formula; symmetry; system; method; remark; result; measured
Ge2Bi2STe4; R3m; -; rVV10; -; bulk modulus B0 33 GPa; -
Mg2SCl2; P-3m1; -; r2SCAN+D3(BJ); -; average electron effective mass 0.49 mₑ; -
BaHfP2O8; P-3m1; +0.75% biaxial strain in the (0001) plane; r2SCAN meta-GGA; -; calculated direct gap Eg,dir 5.144 eV; -
Ga2BP3; I-4m2; -; PET-OMAD-S (machine-learned potential); -; volume per atom 16.9 A^3/atom; -
TiSi2C3; P3m1; +1% biaxial strain parallel to (10-10); r2SCAN meta-GGA; -; "strain energy 3.119 meV per atom; average in-plane stress (tensile positive) 4.495 GPa"; -
Ta2TiSnS8; P-1; -; rVV10; -; volume per atom 21.5 A^3/atom; -
Sr2Ru4Ge2AsP; Amm2; +2% biaxial strain parallel to (100); rev-vdW-DF2; doubtful; density of states within about 0.2 eV of the Fermi energy 0.458 states/eV per atom; -
InGa3N4; Cm; -; r2SCAN meta-GGA; -; bulk modulus B0 177 GPa; -
K2AlInTe4; I-42m; -; r2SCAN+D3(BJ)-ATM; without LO-TO splitting; highest optical phonon frequency at Γ 306 cm-1; -
Ga4TeSe2S; Cm; -; r2SCAN+D3(BJ); -; average electron effective mass 0.20 mₑ; -
BeMgCd2Te4; Cm; -; r2SCAN-L; -; volume per atom 31.4 A^3/atom; -
Sc2S; P-3m1; -; DFT (PBEsol); -; volume per atom 20.0 A^3/atom; -
gamma-Ge3N4; Fd-3m; -2% uniaxial deformation along [001]; r2SCAN meta-GGA; -; lowest optical-branch frequency at the BZ center (negative for an imaginary mode) 146.7 cm-1; -
chalcopyrite ZnGeAs2; I-42d; -1% uniaxial strain along [100]; DFT (PBEsol); -; volume per atom 22.3 A^3/atom; unstrained ZnGeAs2 (I-42d): volume 22.40 Å³/atom (diffraction)
Nb8Ni3Ru; C2/m; -; r2SCAN+rVV10; -; density of states within about 0.4 eV of the Fermi energy 0.946 states/eV per atom; -
PdF4; Fdd2; +1.6% biaxial strain in the (001) plane; HISS; -; calculated direct gap Eg,dir 3.949 eV; -
Ba2ZrTiO6; Fm-3m; +0.75% uniaxial deformation along [111]; DFT (PBEsol); -; calculated direct gap Eg,dir 2.357 eV; -
Mg2Cd3S5; R-3m; -; PET-OMat-S (machine-learned potential); -; volume per atom 19.7 A^3/atom; -
Cu2AlBSe4; I-4; under uniaxial strain of +3% in the [001] direction, other dimensions fixed; DFT (PBEsol); -; calculated band gap Eg 1.20 eV; -
CoPt2NiSi2; R3m; -; r2SCAN meta-GGA; -; enthalpy of formation -0.48 eV per atom; -
GdYIr3Ga; R3m; under an applied pressure of 8 GPa; PET-OMat-S (machine-learned potential); -; lowest optical-branch frequency at the BZ center (negative for an imaginary mode) 56.46 cm-1; -
TaMo2Si2C5; P3m1; -; MACE-MPA-0 (machine-learned potential); -; lowest optical-branch frequency at the BZ center (negative for an imaginary mode) -101.0 cm-1; -
PbSc2RuO6; R3; -; MACE-MPA-0 (machine-learned potential); -; "Voigt–Reuss–Hill shear modulus 41.49 GPa; Young's modulus E in the Hill approximation 112.0 GPa; single-crystal elastic constant C11 192.9 GPa; single-crystal elastic constant C12 113.4 GPa; single-crystal elastic constant C13 92.64 GPa; single-crystal elastic constant C33 153.7 GPa"; -
W2GeP; P4mm; -; r2SCAN meta-GGA; -; enthalpy of formation -0.05 eV per atom; -